Computed values

According to LDA, Ba1 O6 Sr1 Ti2 [P4mm, #99] (-2% (110) biaxial strain) has a calculated band gap of 1.7 eV. In experiments on Ba1 O6 Sr1 Ti2 (alloy, Pm-3m), the band gap is 3.46 eV (film, optical absorption edge). At the PBEsol level, Al2 Mn1 Te4 [Fmm2, #42] (-1.6% (001) biaxial strain) shows a calculated band gap of 0.3 eV.